Calculations on alpha-tellurium dioxide (No. 92) (+2.4% uniaxial strain along [100]) with DFT-HSE06 yield a computed minimum direct band gap of 4.227 eV. When unstrained TeO2 (alpha-TeO2 (paratellurite), P41212) is measured, the smallest direct gap is 3.79 eV (powder, diffuse reflectance spectroscopy).
With DFT-r2SCAN, we obtain for monoclinic HgZn3S4 (No. 8) a lowest zone-center optical phonon frequency (negative if imaginary) of 30.82 cm-1.
Calculations on tetragonal Ga2MoWO8F2 (No. 115) (+0.8% uniaxial strain along [100]) with DFT-r2SCAN yield a computed minimum direct band gap of 3.700 eV.
Calculations on monoclinic LuInNb2O8 (No. 8) with SevenNet-l3i5 (machine-learned potential) (remark: without LO-TO splitting) yield a highest-frequency Γ mode without LO–TO splitting of 871 cm-1.
With DFT-PBEsol, we obtain for tetragonal SnSi2 (No. 119) (at 6 GPa) a lowest zone-center optical phonon frequency (negative if imaginary) of 49.91 cm-1, a lattice thermal conductivity at 300 K, averaged over x, y and z of 28.60 W/mK, a κ_L (⊥ c, 300 K) of 32.49 W/mK and an average lattice thermal conductivity of the isotopically pure crystal at 300 K of 31.07 W/mK.
With DFT-HSE06, we obtain for tetragonal LaInO (No. 129) a density of states within about 0.4 eV of the Fermi energy of 0.358 states/eV per atom.
Calculations on monoclinic TlLiCd3O4 (No. 8) (on the lattice of CsLiCd3O4) with DFT-r2SCAN (remark: without LO-TO splitting) yield a highest-frequency Γ mode without LO–TO splitting of 522 cm-1.
With SCAN, we obtain for SnGe4C (P3m1) a ΔH_f of 0.55 eV per atom.